Simulation summary

DFT-LDA run on LaTe2 [P63/mmc] (remark: doubtful) finished: density of states within about 0.4 eV of the Fermi level = 0.588 states/eV per atom
r2SCAN meta-GGA run on Hf2Ta3NbC6 [Pm], (001) in-plane biaxial strain of -2% finished: density of states within about 0.4 eV of the Fermi level = 0.268 states/eV per atom, energy relative to the unstrained cell = 18.99 meV/atom, mean in-plane stress, positive in tension = -13.39 GPa
GGA-PBEsol run on MgNd [P4/mmm], biaxially strained by +2% in the (001) plane, cell otherwise fixed finished: density of states within about 0.4 eV of the Fermi level = 3.917 states/eV per atom, largest spin moment on one atom = 3.292 μB, energy relative to the unstrained cell = 40.33 meV/atom, mean in-plane stress, positive in tension = 0.934 GPa [experimental value: MgNd (Pm-3m): ordered moment = 2.56 μB (for Nd, give or take 0.1, at 1.6 K, by neutron diffraction, on a powder)]
DFT-LDA run on Co2AsSb [Cm] finished: density of states within about 0.4 eV of the Fermi level = 0.642 states/eV per atom
DFT-LDA run on InAl5N3As3 [P3m1], at 6 GPa finished: density of states within about 0.4 eV of the Fermi level = 0.236 states/eV per atom
r2SCAN meta-GGA run on magnetite (Fe3O4) [Fd-3m], on the lattice of Ga3O4 finished: density of states within about 0.4 eV of the Fermi level = 0.440 states/eV per atom, spin polarisation near the Fermi level = -99.86 %, largest spin moment on one atom = 3.847 μB [experimental value: unstrained Fe3O4 (Fd-3m): ordered moment = 3.6 μB (single crystal, for Fe, 298 K, B (octahedral) site, possibly 1.2% Ti, room temperature uncertain)]
r2SCAN meta-GGA run on antiperovskite MgCCo3 [Pm-3m], spins ferromagnetic finished: density of states within about 0.4 eV of the Fermi level = 0.894 states/eV per atom, spin polarisation near the Fermi level = -56.65 %, largest spin moment on one atom = 1.336 μB
r2SCAN meta-GGA run on TiCo6Pb3Si3 [P3m1], in the TiCo6Ge3Si3 lattice finished: density of states within about 0.4 eV of the Fermi level = 0.608 states/eV per atom